Simulation summary

[HSE03] InAs, (110) film, about 9 Å thick, with P for the outermost As: ionization potential (IP) = 5.38 eV
[PBE+D3(BJ)] monoclinic TaNbWSe4S2 (space group Cm, No. 8), two-dimensional (2D) nanosheet, 1 layer thick (remark: doubtful): ionization potential (IP) = 5.53 eV
[GGA-PBE] tetragonal YScInN3 (space group I4mm, No. 107), (110) slab, 4.7-Å-thick slab: ionization potential (IP) = 3.58 eV
[GGA-PBE] trigonal MgCdSe2 (space group P3m1, No. 156), (11-20) slab, 4.3-Å-thick slab: ionization potential (IP) = 6.17 eV
[r²SCAN] BiSb3Se6, neutral vacancy on the selenium sublattice (site 1 of 6) in a sheet, 20-site supercell: ionization potential (IP) = 5.03 eV
[vdW-DF-C09] cuprite cuprous oxide, (111) slab, 7.5-Å-thick slab: ionization potential (IP) = 4.96 eV; vs lab value: ionisation energy 5.78 eV ((111) face, 90 K, 6 eV laser photoemission)
[GGA-PBEsol] trigonal In3As2Sb (space group P3m1, No. 156), (11-20) slab, 4.4-Å-thick slab: ionization potential (IP) = 5.01 eV
[GGA-PBEsol] monoclinic titanium trisulfide (space group P2_1/m, No. 11), two-dimensional (2D) nanosheet, 1 layer thick: ionization potential (IP) = 5.40 eV
[GGA-PBE] bismuth-I, (11-20) slab, 6.9-Å-thick slab: ionization potential (IP) = 4.44 eV
[LDA] hexagonal SnSSe (space group P6_3mc, No. 186), two-dimensional (2D) nanosheet, 2 monolayers (remark: doubtful): ionization potential (IP) = 6.47 eV
[PBE0@PBE] zincblende gallium phosphide, (110) slab, 7.8-Å-thick slab: ionization potential (IP) = 6.16 eV; vs lab value: ionisation energy 5.98 eV (single crystal, (110) face, 1x1 surface)
[GGA-PBE] tetragonal Mg2CdZnO4 (space group P4mm, No. 99), (110) slab, 11.0-Å-thick slab: ionization potential (IP) = 4.49 eV
[r²SCAN] trigonal InAlNSb (space group P3m1, No. 156), (11-20) slab, 3.9-Å-thick slab: ionization potential (IP) = 5.34 eV
[r2SCAN+rVV10] trigonal tin dioxide (space group P3_221, No. 154), (0001) slab, 10.6-Å-thick slab: ionization potential (IP) = 7.83 eV; vs lab value: SnO2 (P42/mnm): ionisation energy 8.6 eV
[GGA-PBE] cubic CsRbSnBr6 (space group F-43m, No. 216), (110) slab, 3.9-Å-thick slab: ionization potential (IP) = 6.50 eV
[GGA-PBE] Cu3In2AlO6 (space group C2/m), (100) surface, 21.4 Å film: ionization potential (IP) = 5.66 eV